* Cs$_{3}$Cl$_{2}$Br [No. 71]: vdW-DF-cx bulk modulus 14 GPa
* octalithium plumbate (Li$_{8}$PbO$_{6}$) [No. 148], sheared by +2.25% between the [1$\bar{1}$00] and [0001] axes: HSE06@PBE theoretical smallest direct gap 4.201 eV
* 2H-aluminum nitride, sheared by +1.2% between the [0001] and [1$\bar{1}$00] axes: RPBE+D4 low-frequency dielectric constant 8.4; vs experimental value: unstrained AlN (wurtzite, P63mc): static permittivity 8.5 (approximate)
* Ni$_{3}$SO$_{6}$ [No. 146]: rev-vdW-DF2+U (remark: not the ground state) maximum site-projected spin moment 1.750 μB
* 1T-Li$_{2}$MnO$_{2}$, under uniaxial strain of +1.5% in the [0001] direction, other dimensions fixed: SCAN theoretical bandgap 2.22 eV
* ordered In$_{0.6}$Al$_{0.4}$As [No. 160], (0001)-plane biaxial strain: +2%, cell clamped out of plane: DFT (r2SCAN) theoretical smallest direct gap 0.555 eV
* ordered ZrS$_{1.5}$Te$_{0.5}$ [No. 166]: SevenNet-l3i5 (machine-learned potential) G$_{Hill}$ 17.26 GPa, polycrystalline Young's modulus (Hill) 44.92 GPa, C$_{11}$ 55.59 GPa, C$_{12}$ 23.57 GPa, C$_{13}$ 26.91 GPa, C$_{33}$ 78.10 GPa
* Mg$_{3}$In$_{2}$O$_{5}$F$_{2}$ [No. 139]: HSE03 theoretical smallest direct gap 2.290 eV
* InGe$_{2}$SbS$_{5}$, atomically thin sheet: DFT (PBEsol) (remark: doubtful) E$_{vac}$ − E$_{VBM}$ 6.05 eV
* Fe2RhNi [P4/mmm]: PET-OMat-S (machine-learned potential) lowest zone-center optical phonon frequency (negative if imaginary) 93.55 cm^-1
* BaCd$_{2}$P$_{2}$ [No. 164], under biaxial strain of -0.8% in the (0001) plane: DFT (PBE) average volume per atom 25.8 A^3/atom
* Pb$_{2}$GeSiO$_{8}$ [No. 156]: MACE-MPA-0 (machine-learned potential) (remark: doubtful: it relaxed to a cell whose proportions differ from the given one's by over 8%) average volume per atom 24.5 A^3/atom
* potassium fluoride (KF) [No. 225]: PET-OMAD-S+D3(BJ) (machine-learned potential) average volume per atom 17.9 A^3/atom; vs experimental value: volume 19.11 Å³/atom (diffraction)
* CO2 [P6222]: DFT (PBEsol) (remark: doubtful: it includes the strain energy of another functional's geometry) energy per atom referenced to the P41212 structure 239.4 meV per atom
* MgCdTe2 [I-42d]: MACE-MPA-0 (machine-learned potential) G$_{Hill}$ 11.87 GPa, polycrystalline Young's modulus (Hill) 31.76 GPa, C$_{11}$ 42.14 GPa, C$_{12}$ 27.95 GPa, C$_{13}$ 28.11 GPa, C$_{33}$ 41.29 GPa
* KLaZr2O6 [Pmm2]: DFT (PBE) average volume per atom 14.5 A^3/atom
* Li$_{4}$Nb$_{3}$Mn$_{3}$Te$_{2}$O$_{16}$ [No. 8], under uniaxial strain of +2.4% in the [010] direction, other dimensions fixed: PET-OMat-S (machine-learned potential) (remark: not the ground state) strain energy 3.632 meV per atom, uniaxial tensile stress (negative in compression) 3.697 GPa
* α-tungsten(VI) oxide [No. 129], under biaxial strain of +1.5% in the (001) plane: GW (G0W0@PBE) theoretical smallest direct gap 1.024 eV; vs experimental value: unstrained WO3 (P21/c): smallest direct gap 3.5 eV (direct optical gap, photoelectrochemical)
* Al$_{3}$PAs$_{2}$ [No. 156]: DFT (r2SCAN) electron effective mass m* 0.32 m_0
* Mo$_{4}$Te$_{3}$ [No. 166]: r²SCAN+rVV10+SOC density of states within about 0.2 eV of the Fermi energy 0.722 states/eV per atom
* Sn$_{2}$C$_{3}$Si$_{3}$ [No. 8]: PET-OMat-S (machine-learned potential) average volume per atom 15.5 A^3/atom
* Hf$_{5}$Co$_{4}$Ni [No. 123], under biaxial strain of +3% in the (001) plane: PET-OMat-S (machine-learned potential) strain energy 18.38 meV per atom, mean in-plane normal stress in the tension-positive convention 6.114 GPa
* ordered Ta$_{0.25}$Nb$_{0.75}$P [No. 12]: PET-OMat-S (machine-learned potential) average volume per atom 16.5 A^3/atom
* Li2TaNbO6 [R3], +1% uniaxial strain along [0001]: DFT (PBE) (remark: doubtful) electron effective mass m* 1.42 m_0